crystal; symmetry; system; theory; remark; calculated smallest direct gap [eV]; measured
low quartz (silica); -; -; r2SCAN; -; 6.872; SiO2 (P42/mnm): optical gap 8.75 eV (single crystal, 290 K, optical absorption threshold)
Mg2SnSiO6; R3; -; r2SCAN; -; 4.486; -
K2SrH2Br2; P4/mmm; -; GW (G₀W₀@PBE); -; 5.505; -
AlIn3Ga2N6; Amm2, No. 38; lattice parameters set to Sc2In3AlN6 values; r2SCAN; -; 1.196; -
H2ZnO2; -; isolated sheet, biaxial in-plane strain ε = +2%; PBEsol; -; 2.353; -
Pb5S2Se2Te; I-4m2; -; PBE; doubtful: the cell's symmetry or starting geometry may have kept it from a lower structure; 0.557; -
SnGe3Se4; Pm, No. 6; -; HSE06@PBE; -; 1.328; -
AgInAsCl; I212121; -1% biaxial strain in the (001) plane; HSE06@PBE; -; 1.103; -
antifluorite lithium oxide; -; +2% biaxial strain parallel to (111), zero out-of-plane strain; GW (G₀W₀@PBE); -; 7.546; -
wurtzite gallium antimonide; -; 2 GPa; PBE+D3; -; 0.214; GaSb (P63mc): band gap 0.84 eV (nanostructure, monochromated valence EELS onset)
Al2YLaO6; Imm2, No. 44; -; GW (G₀W₀@PBE); -; 6.078; -
Al3GaO6; R3, No. 146; -; PBE; -; 5.313; Al3GaO6 (alloy, R-3c): band gap 7.88 eV (film, XPS energy-loss onset)
magnesium hafnate; Cmce, No. 64; -; HSE06@PBE; -; 5.033; -
VTlC2; R3m, No. 160; -; r2SCAN; -; 0.810; -
SnPbSr2O6; Fm-3m, No. 225; -; HSE06; -; 1.309; -
Al2AsSb; R3m, No. 160; +4.5% shear, axes [1-100] and [0001]; LDA; -; 0.404; -